Formula & Symmetry & System & Functional & Remark & Average volume per atom [A^3/atom] & expt. \\
\hline
SnZnO2 & P3m1 & - & revPBE & - & 16 & - \\
fcc titanium & - & - & LDA & - & 16 & Ti (P63/mmc): volume = 17.66 Å³/atom (diffraction) \\
orthorhombic calcium manganese tin oxide CaMnSnO$_4$ & No. 74 & +1% [100] uniaxial strain & MACE-MPA-0 (machine-learned potential) & - & 14 & - \\
tetragonal PbTiO3 & P4mm & -1.2% uniaxial strain along [100] & PBE & - & 14 & unstrained PbTiO3 (P4mm): volume = 12.63 Å³/atom (diffraction) \\
NiAg3 & P4/mmm & -1% uniaxial strain along [110] & MACE-MPA-0 (machine-learned potential) & - & 16 & - \\
PbSrZrSnO6 & P4/mmm & at 7.5 GPa & PBEsol & - & 13 & - \\
In3AlN4 & Pm & - & PBEsol & - & 14 & - \\
SnTiC2 & R-3m & at 6 GPa & SevenNet-l3i5 (machine-learned potential) & - & 11 & - \\
monoclinic yttrium scandium tantalum oxide YScTa$_2$O$_8$ & No. 5 & +1.5% biaxial strain parallel to (001) & PBE & - & 12 & - \\
Sn2Si2CGe3 & R3m & at 1 GPa & GFN1-xTB (tight binding) & - & 21 & - \\
trigonal TaSi$_2$CGe$_2$ & No. 156 & - & PBEsol & - & 15 & - \\
tetragonal TiVCN & No. 123 & +2% [001] uniaxial strain & PBEsol & - & 9 & - \\
antiperovskite Sr$_3$SnO & No. 221 & -3% [110] uniaxial strain & PBE+D3(BJ) & - & 26 & - \\
trigonal ordered Si$_{0.5}$Ge$_{0.5}$ & No. 156 & -1% [0001] uniaxial strain & PBEsol & - & 21 & - \\
monoclinic potassium bismuth zirconium oxide KBiZr$_2$O$_6$ & No. 12 & -0.75% biaxial strain parallel to (010) & PBE & - & 19 & - \\
monoclinic RuNi$_3$Ge$_3$Si & No. 6 & +1.2% biaxial strain parallel to (001) & SevenNet-0 (machine-learned potential) & doubtful: it relaxed to a cell whose proportions differ from the given one's by over 8% & 14 & - \\